First-principles data

C15 NbCr2 (Fd-3m), neutral Nb vacancy, 24-atom cell / DFT (PBEsol) (remark: doubtful: the average over energy may be far from the value at the Fermi level itself, and can even change the other way) / electronic DOS in a window of about ±0.4 eV centered on the Fermi energy: 0.909 states/eV per atom
Sn4Si4C5Ge3 (Pm), P atom occupying a C lattice site (next to 3 Si), 10% P / DFT (r2SCAN) (remark: doubtful: the cells may differ in a second way, such as a distortion that only some of them made, so their differences needn't come from the stated change) / electronic DOS in a window of about ±0.4 eV centered on the Fermi energy: 0.132 states/eV per atom
TiTaAl4 (Amm2), (010) surface, 3.9 Å film / DFT (PBE) / electronic DOS in a window of about ±0.2 eV centered on the Fermi energy: 0.680 states/eV per atom
NbMoN2 (P63/mmc) / DFT (PBE) / volume: 10.5 Å^3/atom
In3GaSe3S (P3m1), neutral Ga-on-S antisite, 32-atom cell / DFT (LDA) (remark: doubtful) / total spin moment per cell: 0.000 Bohr magnetons / highest spin magnetic moment among all atomic sites: 0.000 Bohr magnetons
Ga3Sb2P (Imm2), (010) surface, 18.7 Å film / HSE06@PBE / ionisation energy: 4.80 eV
WSeTe (P6_3mc), vanadium atom occupying a W lattice site, under -1.5% of biaxial strain in the (0001) plane, 1 in 8 / PET-OMat-S+D3(BJ) (machine-learned potential) / ΔE_sub: -0.73 eV
Hf4TiCrC2N4 (Amm2) / DFT (PBE) (remark: doubtful: it includes the strain energy of another functional's geometry) / formation energy from the elements: -1.41 eV atom⁻¹
TiVGe2Si2 (F222) / DFT (r2SCAN) / electronic DOS in a window of about ±0.4 eV centered on the Fermi energy: 0.363 states/eV per atom
rutile hafnium oxide (P4_2/mnm), (001) surface, 8.0 Å film / WC (remark: doubtful: it includes the strain energy of another functional's geometry) / surface energy per unit area: 2.20 J m-2
calcium oxide (CaO), (001) thin film, about 14 Å thick, with Mg for the outermost Ca / RPBE / CBM depth below vacuum: 2.38 eV
antiperovskite Na3OCl, S atom occupying a Cl lattice site, 1 in 8 / MACE-MPA-0 (machine-learned potential) / ΔE_sub: 1.10 eV
hcp cadmium (P6_3/mmc), (10-10) surface, 15.2 Å film / r²SCAN+rVV10 / work function Φ: 4.10 eV [experiment: Cd (P63/mmc): work function = 4.11 eV (approximate, surface-state dependent, photoelectric effect)]
3R-MoSe2 (R3m) / rev-vdW-DF2 / calculated bandgap: 0.82 eV [experiment: MoSe2 (3-layer polytype, R3m): optical gap = 1.51 eV (nanostructure, 2 layers, photoluminescence)]
HfTiN2 (P4/mmm), Sc atom occupying a Ti lattice site, 1 in 8 / DFT (PBEsol) / ΔE_sub: -0.82 eV
Si7Ge (P-43m) / PET-OMat-S (machine-learned potential) / formation energy from the elements: 0.01 eV atom⁻¹
Te8S (C2), (100) surface, 11.0 Å film / DFT (PBEsol) (remark: doubtful: the k-points may have missed a band edge, or a crossing of bands) / CBM depth below vacuum: 3.96 eV
PtGeO3 (Cc), (010) surface, 5.9 Å film / DFT (r2SCAN) (remark: doubtful: it includes the strain energy of another functional's geometry) / surface energy per unit area: 1.36 J m-2
In3Ga3S3Te2Se, 2D sheet / DFT (PBEsol) / average two-dimensional elastic modulus E2D: 59.91 N/m
In4AsP3 (P-43m) / PET-OMat-S (machine-learned potential) / bulk modulus B: 55 GPa
BaAg2As2 (I4/mmm), (100) surface, 4.5 Å film / DFT (PBEsol) / average nearest-neighbor distance: 2.739 Å / vertical distance between the film's topmost and bottommost nuclei: 2.137 Å / minimum nearest-neighbour distance: 2.569 Å
zircon-type lutetium phosphate, Ti atom occupying a Lu lattice site, 1 in 6 / DFT (PBEsol) / ΔE_sub: 3.52 eV
ScCu2InO4 (P-3m1), neutral O monovacancy (site 2 of 2), 32-atom cell, from the pure elements / RPBE (remark: doubtful: it includes the strain energy of another functional's geometry) / energy of formation: 2.70 eV
Ni2AuAg (C2/m), (010) surface, 8.3 Å film / DFT (LDA) / calculated bandgap: 0.00 eV